First-principles data

InAl2N3 (P-3m1), at 6 GPa
functional: PET-MAD-S 1.6 (machine-learned potential)
κ_l,avg (300 K): 14.44 W/m-K
lattice thermal conductivity κ_⊥ (normal to c) at 300 K: 14.84 W/m-K
c-axis lattice thermal conductivity at 300 K: 13.64 W/m-K
mean phonon thermal conductivity κ_ph at 300 K, excluding phonon-isotope scattering: 14.46 W/m-K

Ga2 In1 N4 Sc1 (P3m1, No. 156), at 1.5 gigapascals
functional: PET-OMat-S (machine-learned potential)
κ_l,avg (300 K): 44.80 W/m-K
lattice thermal conductivity κ_⊥ (normal to c) at 300 K: 55.13 W/m-K
c-axis lattice thermal conductivity at 300 K: 24.16 W/m-K
mean phonon thermal conductivity κ_ph at 300 K, excluding phonon-isotope scattering: 46.46 W/m-K

Cu4 S4 Ti1 (I-42m, No. 121)
functional: PET-OMat-S (machine-learned potential)
κ_l,avg (300 K): 3.260 W/m-K
lattice thermal conductivity κ_⊥ (normal to c) at 300 K: 3.511 W/m-K
c-axis lattice thermal conductivity at 300 K: 2.756 W/m-K
mean phonon thermal conductivity κ_ph at 300 K, excluding phonon-isotope scattering: 3.281 W/m-K

SnSSe (I41md), +1.5% uniaxial strain along [110]
functional: PET-MAD-S 1.6 (machine-learned potential)
κ_l,avg (300 K): 4.124 W/m-K
lattice thermal conductivity κ_⊥ (normal to c) at 300 K: 4.151 W/m-K
c-axis lattice thermal conductivity at 300 K: 4.070 W/m-K
mean phonon thermal conductivity κ_ph at 300 K, excluding phonon-isotope scattering: 4.173 W/m-K

Mg1 Mo1 N2 (P63/mmc, No. 194)
functional: PET-OMat-S (machine-learned potential)
κ_l,avg (300 K): 51.11 W/m-K
lattice thermal conductivity κ_⊥ (normal to c) at 300 K: 63.28 W/m-K
c-axis lattice thermal conductivity at 300 K: 26.79 W/m-K
mean phonon thermal conductivity κ_ph at 300 K, excluding phonon-isotope scattering: 61.24 W/m-K

ordered Cd0.6Mg0.4Te (R3m, No. 160)
functional: PET-MAD-S 1.6+D3(BJ) (machine-learned potential)
κ_l,avg (300 K): 4.060 W/m-K
lattice thermal conductivity κ_⊥ (normal to c) at 300 K: 4.433 W/m-K
mean phonon thermal conductivity κ_ph at 300 K, excluding phonon-isotope scattering: 4.141 W/m-K

2H-tin(IV) sulfide
functional: r2SCAN+D3(BJ)
κ_l,avg (300 K): 11.67 W/m-K
lattice thermal conductivity κ_⊥ (normal to c) at 300 K: 16.38 W/m-K
mean phonon thermal conductivity κ_ph at 300 K, excluding phonon-isotope scattering: 11.92 W/m-K
measured: SnS2 (P-3m1): thermal conductivity 3.45 W/(m K) (nanostructure, 16 nm, in the basal plane, 295 K, microfabricated thermoelectric measurement platform)

wurtzite aluminium phosphide (P63mc, No. 186), at 1.5 gigapascals
functional: PET-MAD-S 1.6 (machine-learned potential)
κ_l,avg (300 K): 119.8 W/m-K
lattice thermal conductivity κ_⊥ (normal to c) at 300 K: 121.4 W/m-K
c-axis lattice thermal conductivity at 300 K: 116.7 W/m-K
mean phonon thermal conductivity κ_ph at 300 K, excluding phonon-isotope scattering: 119.8 W/m-K
measured: AlP (F-43m) at ambient pressure: thermal conductivity 0.9 W/(cm K), or 90 W/(m K) (300 K); AlP (zincblende, F-43m) at ambient pressure: thermal conductivity 0.9 W/(cm K), thermal conductivity 90 W/(m K) (298 K)

Al1 Ga2 N3 (P3m1, No. 156), under uniaxial strain of +3% in the [0001] direction
functional: PET-MAD-S 1.6 (machine-learned potential)
κ_l,avg (300 K): 115.4 W/m-K
lattice thermal conductivity κ_⊥ (normal to c) at 300 K: 130.8 W/m-K
c-axis lattice thermal conductivity at 300 K: 84.70 W/m-K
mean phonon thermal conductivity κ_ph at 300 K, excluding phonon-isotope scattering: 127.7 W/m-K

ordered ZnTe0.25Se0.75 (P-43m, No. 215)
functional: r²SCAN
κ_l,avg (300 K): 13.02 W/m-K
mean phonon thermal conductivity κ_ph at 300 K, excluding phonon-isotope scattering: 13.58 W/m-K

ordered In0.75Ga0.25N (P-43m, No. 215)
functional: GGA-PBEsol
κ_l,avg (300 K): 71.13 W/m-K
mean phonon thermal conductivity κ_ph at 300 K, excluding phonon-isotope scattering: 72.58 W/m-K

4H-silicon carbide (P63mc, No. 186), ε_biax = -1% in the (11-20) plane
functional: PET-OMAD-S (machine-learned potential)
κ_l,avg (300 K): 458.9 W/m-K
lattice thermal conductivity κ_⊥ (normal to c) at 300 K: 497.4 W/m-K
c-axis lattice thermal conductivity at 300 K: 381.9 W/m-K
mean phonon thermal conductivity κ_ph at 300 K, excluding phonon-isotope scattering: 518.2 W/m-K
measured: SiC (4H, P63mc): thermal conductivity 4.8 W/(cm K) (single crystal, 5e+15 carriers per cm³, in the basal plane, 298 K, n-type, steady-state temperature difference); unstrained SiC (4H, P63mc): thermal conductivity 4.9 W/(cm K) (300 K), thermal conductivity 324 W/(m K) (single crystal, along c, 300 K, semi-insulating)

TiSiO4 (I41/amd)
functional: PET-MAD-S 1.6+D3(BJ) (machine-learned potential)
κ_l,avg (300 K): 11.49 W/m-K
lattice thermal conductivity κ_⊥ (normal to c) at 300 K: 11.35 W/m-K
c-axis lattice thermal conductivity at 300 K: 11.76 W/m-K
mean phonon thermal conductivity κ_ph at 300 K, excluding phonon-isotope scattering: 11.57 W/m-K

Al2TeSe4 (I4/m), +1% biaxial strain in the (001) plane
functional: PET-MAD-S 1.6 (machine-learned potential)
κ_l,avg (300 K): 4.104 W/m-K
lattice thermal conductivity κ_⊥ (normal to c) at 300 K: 3.536 W/m-K
c-axis lattice thermal conductivity at 300 K: 5.241 W/m-K
mean phonon thermal conductivity κ_ph at 300 K, excluding phonon-isotope scattering: 4.200 W/m-K

Sn3HfO8 (Cmmm)
functional: PET-OMAD-S (machine-learned potential)
κ_l,avg (300 K): 23.42 W/m-K
mean phonon thermal conductivity κ_ph at 300 K, excluding phonon-isotope scattering: 24.08 W/m-K

In1 N3 Sc2 (P-3m1, No. 164), under uniaxial strain of +0.5% in the [0001] direction
functional: PET-OMat-S (machine-learned potential)
κ_l,avg (300 K): 9.584 W/m-K
lattice thermal conductivity κ_⊥ (normal to c) at 300 K: 10.83 W/m-K
c-axis lattice thermal conductivity at 300 K: 7.085 W/m-K
mean phonon thermal conductivity κ_ph at 300 K, excluding phonon-isotope scattering: 9.591 W/m-K